Simulation summary

Q: What does r²SCAN give for La₃MnAlS₇ (space group No. 173)?
A: The shear modulus is 30.5 GPa, the Young's modulus is 78.3 GPa, the Poisson ratio is 0.29, the density is 4.34 g/cm³, the hydrostatic bulk modulus is 59.6 GPa and the universal anisotropy index is 0.71.

Task: estimate the r²SCAN result for Sc3RhAu2 (space group P4/mmm).
Answer: shear modulus 38.8 GPa, Young's modulus 106 GPa, Poisson ratio 0.36, density 9.49 g/cm³, hydrostatic bulk modulus 126 GPa and universal anisotropy index 0.49

Task: estimate the r²SCAN result for Ir₃Al₄ (space group No. 166).
Answer: shear modulus 88.0 GPa, Young's modulus 230 GPa, Poisson ratio 0.31, density 11 g/cm³, hydrostatic bulk modulus 200 GPa and universal anisotropy index 0.17

Task: estimate the r²SCAN result for ordered Sr₀.₅Ca₀.₅Au₂ (space group No. 191).
Answer: shear modulus 17.3 GPa, Young's modulus 47.7 GPa, Poisson ratio 0.38, density 10.6 g/cm³, hydrostatic bulk modulus 56.0 GPa and universal anisotropy index 1.4

Task: estimate the r2SCAN+U result for MgNiO₂ (space group No. 166).
Answer: shear modulus 121 GPa, Young's modulus 300 GPa, Poisson ratio 0.24, density 5.18 g/cm³, hydrostatic bulk modulus 189 GPa and universal anisotropy index 0.00

Q: What does r²SCAN give for Y4PdAu3 (space group Pmm2)?
A: The shear modulus is 23.9 GPa, the Young's modulus is 66.0 GPa, the Poisson ratio is 0.38, the density is 9.31 g/cm³, the hydrostatic bulk modulus is 88.4 GPa and the universal anisotropy index is 1.7.

Task: estimate the r²SCAN result for Cs2NaAsO4 (space group P21/m).
Answer: shear modulus 16.8 GPa, Young's modulus 43.6 GPa, Poisson ratio 0.30, density 4.60 g/cm³, hydrostatic bulk modulus 36.3 GPa and universal anisotropy index 1.2

Task: estimate the r²SCAN result for B2 NiSi (space group Pm-3m).
Answer: shear modulus 27.8 GPa, Young's modulus 79.8 GPa, Poisson ratio 0.43, density 6.57 g/cm³, hydrostatic bulk modulus 201 GPa and universal anisotropy index 8.9
Measurements on NiSi (Pnma) find a Young's modulus of 132 GPa (average in polycrystalline thin film) and a bulk modulus of 165 GPa (powder, 300 K, synchrotron X-ray diffraction in a diamond anvil cell). Measurements on NiSi (orthorhombic, Pnma) find a density of 5.92 g/cm³ (theoretical density).

Task: estimate the r²SCAN result for MgZrSb (space group I4/mmm).
Answer: shear modulus 38.8 GPa, Young's modulus 98.6 GPa, Poisson ratio 0.27, density 5.59 g/cm³, hydrostatic bulk modulus 70.8 GPa and universal anisotropy index 0.40

Q: What does r²SCAN give for CuCr₄SnSe₈ (space group No. 216)?
A: The shear modulus is 25.4 GPa, the Young's modulus is 67.8 GPa, the Poisson ratio is 0.34, the density is 5.54 g/cm³, the hydrostatic bulk modulus is 69.4 GPa and the universal anisotropy index is 0.23.

Q: What does r²SCAN give for Ba₃ZnO₄ (space group No. 167)?
A: The shear modulus is 33.9 GPa, the Young's modulus is 88.8 GPa, the Poisson ratio is 0.31, the density is 6.03 g/cm³, the hydrostatic bulk modulus is 76.4 GPa and the universal anisotropy index is 0.46.

Task: estimate the r²SCAN result for NaPd₃Si₂ (space group No. 44).
Answer: shear modulus 51.6 GPa, Young's modulus 135 GPa, Poisson ratio 0.31, density 6.75 g/cm³, hydrostatic bulk modulus 110 GPa and universal anisotropy index 0.38
As measured, NaPd3Si2 (Imm2) has a density of 6.68 g/cm³ (orthorhombic, directly measured, not X-ray density).